Computed values

| Compound | Symmetry | Functional | Calculated widest gap near the Fermi level [eV] | Calculated gap between filled and empty levels [eV] | observed |
|---|---|---|---|---|---|
| willemite-II Si3N4 | - | B3LYP | 6.000 | 6.000 | Si3N4 (amorphous): band gap = 5.0 eV (stoichiometric) |
| Mg1 O3 Zn2 | P21 | B3LYP | 3.553 | 3.553 | Mg1 O3 Zn2 (alloy, P63mc): band gap = 3.99 eV (film, optical transmission) |